Simulation summary

- stage-1 LiC6: SevenNet-l3i5 (machine-learned potential) mean atomic volume 8.6 A^3/atom
- ScAlO3 (scandium orthoaluminate) [R3c, no. 161]: rigid-ion Morse (force field) mean atomic volume 10.0 A^3/atom [experiment: ScAlO3 (Pnma): volume = 9.30 Å³/atom (diffraction)]
- PdPtSi2 [Pmc2_1, no. 26]: PET-OMAD-S (machine-learned potential) mean atomic volume 14.7 A^3/atom
- K2NaTaNb2O9 [Pm]: DFT (PBEsol) mean atomic volume 12.6 A^3/atom
- In2AsBr3 [P4/mmm, no. 123]: DFT (PBEsol) mean atomic volume 29.0 A^3/atom
- Sn2Zn4SiGeN8 [P1, no. 1]: PET-OMAD-S+D3(BJ) (machine-learned potential) mean atomic volume 11.8 A^3/atom
- Ge2N2O [Cmc2_1, no. 36]: DFT (PBE) mean atomic volume 14.3 A^3/atom [experiment: volume = 13.68 Å³/atom (diffraction)]
- GaTe (gallium monotelluride) [I4/mcm, no. 140]: DFT (PBE) mean atomic volume 28.5 A^3/atom [experiment: GaTe (C2/m): volume = 29.94 Å³/atom (diffraction)]
- Na6O2BrCl [Fm-3m, no. 225]: DFT (PBEsol) mean atomic volume 18.4 A^3/atom
- TaGeSi [Cm, no. 8]: MACE-MPA-0 (machine-learned potential) mean atomic volume 15.5 A^3/atom
- γ-molybdenum monocarbide [P-6m2, no. 187]: PET-OMat-S (machine-learned potential) mean atomic volume 10.4 A^3/atom
- NiTiSi4 [R-3m, no. 166]: DFT (r2SCAN) mean atomic volume 14.6 A^3/atom
- BaSr2Ti3O9 [P3m1]: DFT (PBE) mean atomic volume 12.7 A^3/atom
- Sn2SSe [Amm2, no. 38]: rev-vdW-DF2 mean atomic volume 25.5 A^3/atom
- Bi2Sb2Se3Te3 [Cm, no. 8]: PET-OMat-S (machine-learned potential) mean atomic volume 33.5 A^3/atom
- InGaP2 [Pmn21]: DFT (PBEsol) mean atomic volume 22.6 A^3/atom